Q: What does HSE06 on r2SCAN+rVV10 geometries give for a vertical heterostructure of one ZrS2 monolayer on one polar α-In2Se3-type Ga2Se3 monolayer (1×1 on 1×1 cells, the polar layer strained to fit, the polar layer's dipole away from ZrS2, which lies on its sixfold side) (remark: not checked against measurements)?
A: The ΔE_v (ZrS2 edge minus polar-layer edge) is -0.719 eV, the valence band edge E_v of ZrS2 referenced to the vacuum level beneath the polar layer is -5.724 eV, the CBO (ZrS2 CBM minus polar-layer CBM) is -0.557 eV and the ZrS2 CBM referenced to the vacuum level on the polar-layer side is -3.718 eV.

Task: estimate the transition-state theory on r2SCAN+rVV10 result for the reaction C3H9OSi* + H* → C3H10OSi at a full inhibitor layer of hexamethyldisilazane (bound by SiMe3(NHSiMe3) + H* → SiC3H9* + SiC3H11N; 2.8 per nm²) on amorphous SiO2 with 4.1 OH/nm² (1.45 nm² cell) (remark: this method missed its lab check on layers' densities and losses; one patch of a glass that a learned potential made; the slab has a lower form; with estimated vibrations).
Answer: Arrhenius activation energy of the gaseous product's desorption step, 250 °C 0.57 eV, log10 of the pre-exponential of the product desorption step in s⁻¹ at 250 °C 17.4 and log10 of the rate coefficient for desorption of the gaseous product in s⁻¹ at 250 °C 11.9

In experiments on IrSi (Pnma), the work function is 5.08 eV (photoemission in UHV).
Task: estimate the rev-vdW-DF2 result for the (100) surface of IrSi in Pnma (outer planes as cut: Ir2/Si/Si/Ir2 at depths of 0.0/1.0/1.8/2.8 Å, axes: 5.6 × 3.3 × 6.3 Å) (remark: not checked against measurements).
Answer: WF 5.28 eV

Q: What does r²SCAN give for an O atom (bonded to 2 In and 1 Ga; to 3 In and 1 Ga without the defect; 2.56 Å from the defect) at interstitial H (charge -1; as H on metal; nearest metals In at 1.8 Å, In at 1.9 Å, Ga at 3.1 Å, Ga at 3.3 Å and In at 3.3 Å) in amorphous oxide with a metal composition of In:Ga:Zn = 10:1:1 (remark: such values missed their lab check; a learned potential made the glass; usually not the lowest form at this charge; includes a lasting rearrangement of the glass)?
A: The NQCC C_Q for ¹⁷O is 5.85 MHz and the EFG tensor asymmetry is 0.48.